Calculated properties

crystal & symmetry & system & method & remark & result & experiment \\
\hline
Ba$_{2}$CaCu$_{2}$Tl$_{2}$O$_{8}$ & I4/mmm & +1.6% uniaxial strain along [100] & r2SCAN & - & computed band gap 0.0 eV & - \\
ordered Sr$_{0.25}$Ca$_{0.75}$O & Pm-3m & - & rSCAN & - & volume 15 Å³/atom & - \\
PbLaAgS$_{2}$Se & Cmcm & - & GW (G₀W₀@r²SCAN) & - & computed band gap 2.1 eV & - \\
ordered Mg$_{0.25}$Cd$_{0.75}$Se$_{0.25}$Te$_{0.75}$ & Amm2 & - & MACE-MPA-0 (machine-learned potential) & without LO-TO splitting & highest zone-center phonon 237 cm-1 & - \\
CuMn2Co3O8 & R-3m & - & PBE+U & - & volume 10 Å³/atom & - \\
VReSe$_{2}$Te$_{2}$ & P-6m2 & - & rev-vdW-DF2 & - & magnetic moment 0.1 μB/atom & - \\
UCu2As2 & P-3m1 & - & MACE-MPA-0 (machine-learned potential) & - & volume 19 Å³/atom & - \\
rubidium copper titanium sulfide Rb$_{2}$Cu$_{2}$TiS$_{4}$ & P4$_{2}$/mcm & +1% biaxial strain in the (001) plane & HSE06 & - & computed band gap 2.7 eV & unstrained Rb2Cu2TiS4 (P42/mcm): band gap 2.19 eV (optical absorption) \\
AgDyLa$_{2}$ & I4/mmm, tetragonal & - & r2SCAN & - & magnetic moment 1.2 μB/atom & - \\
SrCaIr$_{3}$Rh intermetallic & R-3m & R-3m order with 75% unlike pairs & PBEsol & - & volume 18 Å³/atom & - \\
ordered In$_{0.25}$Al$_{0.125}$Ga$_{0.625}$P$_{0.75}$Sb$_{0.25}$ & Pm & - & LDA & doubtful: it includes the strain energy of another functional's geometry & formation energy -0.2 eV/atom & - \\
TaTiCo$_{3}$Cu intermetallic & R3m & +2.4% uniaxial strain along [0001], other dimensions held & MACE-MPA-0 (machine-learned potential) & - & energy relative to the unstrained cell 6.594 meV/atom; uniaxial stress, positive in tension 6.729 GPa & - \\